Calculated properties

[GFN1-xTB (tight binding)] open-framework Si (Si24) (Cmcm), +1.5% biaxial strain in the (100) plane: theoretical smallest direct gap = 0.621 eV; vs measured: unstrained Si (Cmcm): smallest direct gap = 1.39 eV (powder, optical absorption edge)
[DFT-PBEsol] orthorhombic ZrSi3O8 (Fmm2, orthorhombic), +3% equibiaxial strain in (100), other strain components zero: theoretical smallest direct gap = 4.672 eV
[hybrid DFT (HSE06)] Cd4SiS6 (Cc): theoretical smallest direct gap = 2.686 eV; vs measured: band gap = 2.75 eV (monoclinic)
[HSE06+D3(BJ)-ATM] 2H-CuGaO2, +2% equibiaxial strain in (0001), other strain components zero: theoretical smallest direct gap = 3.273 eV; vs measured: CuGaO2 (Pna21): optical gap = 1.47 eV (at an unstated temperature, by diffuse reflectance, on a powder)
[rev-vdW-DF2] monoclinic Sn3PtSe8 (C2/m, monoclinic), +1% (001) biaxial strain: theoretical smallest direct gap = 0.739 eV
[HSE06@PBE] monoclinic ordered In0.5Al0.5S0.75Se0.25 (Pm, monoclinic), +0.75% (010) biaxial strain: theoretical smallest direct gap = 2.694 eV
[PBE+D3] tetragonal Ga2AlAs2Sb (I-4m2, tetragonal): theoretical smallest direct gap = 0.215 eV
[GW (G0W0 from PBEsol)] tetragonal ordered Zr0.5Hf0.5S2 (P-4m2, tetragonal): theoretical smallest direct gap = 1.439 eV
[HSE06@PBE] monoclinic SiWO5 (Pm, monoclinic), +1.5% (001) biaxial strain: theoretical smallest direct gap = 4.171 eV
[DFT (LDA)] 2H-AgGaO2 (P63/mmc, hexagonal): theoretical smallest direct gap = 1.880 eV; vs measured: AgGaO2 (Pna21): band gap = 2.19 eV (powder)
[DFT (LDA)] baddeleyite-type HfO2: theoretical smallest direct gap = 3.943 eV; vs measured: smallest direct gap = 5.61 eV (monoclinic, powder, 300 K, diffuse reflectance)
[DFT-PBEsol] tetragonal BiCuSeO (P4/nmm, tetragonal), 2.5 GPa: theoretical smallest direct gap = 0.512 eV
[HSE06@PBE] hexagonal B4N3As (P-6m2, hexagonal): theoretical smallest direct gap = 0.400 eV
[DFT-PBE] monoclinic In3Ga2AlN6 (Cm, monoclinic), strained +3.6% in shear between [001] and [010]: theoretical smallest direct gap = 0.522 eV
[DFT-PBE] ZnCdTe2 (I-42d): theoretical smallest direct gap = 0.984 eV
[HSE03] trigonal ordered ZnS0.25Se0.5Te0.25 (P3m1, trigonal): theoretical smallest direct gap = 1.244 eV
[HSE06@PBE] Mg3CdZn2O6 (Pm): theoretical smallest direct gap = 2.908 eV
[r²SCAN+D3(BJ)] InGa3Se4 (Cm): theoretical smallest direct gap = 1.157 eV
[hybrid DFT (HSE06)] monoclinic ordered Cs0.5Rb0.5GeCl3 (Pm, monoclinic), +0.8% axial strain in the [100] direction: theoretical smallest direct gap = 4.687 eV
[DFT-PBE] monoclinic ordered In0.5Ga0.5N (Cm, monoclinic), +1.5% axial strain in the [100] direction: theoretical smallest direct gap = 0.279 eV; vs measured: In0.5Ga0.5N (alloy, wurtzite, P63mc): band gap = 1.75 eV (film, 295 K, optical absorption)
[GW (G0W0 from PBE)] AlSb, +3% equibiaxial strain in (111), other strain components zero: theoretical smallest direct gap = 1.550 eV; vs measured: unstrained AlSb (zincblende, F-43m): smallest direct gap = 2.32 eV (77 K, optical)
[HSE06@PBE] GeTeO4 (Cmmm): theoretical smallest direct gap = 2.578 eV
[DFT (r2SCAN)] CrMoO6 (Pm), on the lattice of WMoO6 (remark: doubtful): theoretical smallest direct gap = 1.321 eV
[HSE03] monoclinic YGaSc2In2N6 (C2, monoclinic), 2 GPa: theoretical smallest direct gap = 2.579 eV